Computed values

La2InTe4 (I-42d, no. 122) was studied in r2SCAN+rVV10, where its ΔE_f equals -1.36 eV/atom. Within DFT-PBE, Mg2Ni6B (Fm-3m, no. 225) is found to have a cell volume per atom of 11.6 Å^3/atom. Within DFT-r2SCAN, Y2Rh3Ge (P6_3/mmc, no. 194) is found to have a ΔE_f of -0.90 eV/atom. ThAsN (P4/nmm, no. 129) was studied in DFT-r2SCAN, where its cell volume per atom equals 21.2 Å^3/atom. Within r2SCAN+U, CaVSiO4 (Imma) is found to have a density ρ of 3.96 g/cm³. Within DFT-r2SCAN, TlAlO2 (R32, no. 155) is found to have a ΔE_f of -2.32 eV/atom. USbAs (P4/nmm, no. 129) was studied in DFT-r2SCAN, where its B_0 equals 78 GPa. Tm2Rh3Cu (R-3m, no. 166) was studied in DFT-r2SCAN, where its ΔE_f equals -0.72 eV/atom. SbAsBr5F3 (Cm, no. 8) was studied in r2SCAN+D4, where its ΔE_f equals -1.15 eV/atom. Within DFT-HSE06, K5As2O4(N3)3 (P1, no. 1) is found to have a calculated bandgap energy of 5.33 eV. SCl4 (P2_1/m, no. 11) was studied in r2SCAN+D4, where its ΔE_f equals -0.29 eV/atom. NaLu5Ti2O12 (P-1, no. 2) was studied in r2SCANh, where its ΔE_f equals -3.56 eV/atom. Er3Mo2B10 (P2/m, no. 10) was studied in DFT-PBE, where its modulus of elasticity in shear equals 174 GPa and its Young's modulus E equals 407 GPa. Within r2SCAN+rVV10, Cs3BP2 (R-3m, no. 166) is found to have a ΔE_f of -0.58 eV/atom. H30Si14C6O25 (P1, no. 1) was studied in r2SCAN+rVV10 (remark: without LO-TO splitting), where its highest Γ-point phonon frequency equals 3150 cm-1. Within DFT-PBE, TlIO3 (R3m, no. 160) is found to have a density ρ of 6.27 g/cm³, an energy above the convex hull of competing phases of -26 meV per atom and a cohesive energy per atom of 3.06 eV/atom. Measurements on it find a density of 6.8 g/cm³ (trigonal). CsPt2Ga (I-42d, no. 122) was studied in DFT-PBE, where its density ρ equals 8.48 g/cm³, its energy above the convex hull of competing phases equals 475 meV per atom, its cohesive energy per atom equals 3.53 eV/atom and its D(E_F) equals 0.04 per eV per atom. Within r2SCAN+U, Li2Fe3RuO8 (C2/m, no. 12) is found to have a cell volume per atom of 10.3 Å^3/atom. Within DFT-HSE06, Be3H4F2 (C2) is found to have a calculated smallest direct gap of 7.34 eV, a density ρ of 1.13 g/cm³ and an energy above the convex hull of competing phases of 48 meV per atom. Ba2InO3Cl (P4/nmm) was studied in r2SCAN+rVV10, where its calculated smallest direct gap equals 3.26 eV. Within r2SCAN+rVV10, PbSnTa2O8 (Cc, no. 9) (no spin) is found to have a calculated smallest direct gap of 2.32 eV. K2CrS2F4 (C2/m, no. 12) was studied in r2SCAN+rVV10, where its ΔE_f equals -2.34 eV/atom. Cs2SrCaBi2 (P-4m2, no. 115) was studied in DFT-HSE06, where its calculated bandgap energy equals 1.56 eV. Ti3Ru2Os3Be2 (R-3m, no. 166) was studied in DFT-r2SCAN, where its density ρ equals 11.72 g/cm³, its cohesive energy per atom equals 6.30 eV/atom and its D(E_F) equals 0.65 per eV per atom. Within DFT-r2SCAN, Mn5O8 (C2/m, no. 12) is found to have a maximum atomic magnetic moment μ_max of 3.96 μ_B, a magnetisation μ_0M of 0.00 T and an energy by which FM order is favored over the best competing order of -42.4 meV per magnetic atom. Experiment gives it an ordered moment of 2.4 μB (for Mn, 9 K, neutron powder diffraction). Mg2PoTe (Pna21) was studied in r2SCAN+rVV10, where its net magnetic moment μ equals 0.00 μ_B/atom. KAg2BS3 (C2/c, no. 15) was studied in r2SCAN+rVV10, where its cell volume per atom equals 20.7 Å^3/atom. Within DFT-HSE06, Li2PbSiS4 (I-42m, no. 121) is found to have a calculated smallest direct gap of 3.12 eV and a bandgap calculated with spin–orbit coupling (SOC) of 2.21 eV. When Li2PbSiS4 (I-42m) is measured, the band gap is 2.51 eV (tetragonal). Within DFT-HSE06, CsCuZn2Se3 (Ama2, no. 40) is found to have a cell volume per atom of 25.2 Å^3/atom. Within r2SCAN+D4, SiH4 (I-42m, no. 121) is found to have a cell volume per atom of 12.9 Å^3/atom. Within DFT-HSE06, BiHfO3F (Pc, no. 7) is found to have a calculated bandgap energy of 4.14 eV. LuBO3 (Cm, no. 8) was studied in DFT-HSE06, where its calculated bandgap energy equals 7.16 eV.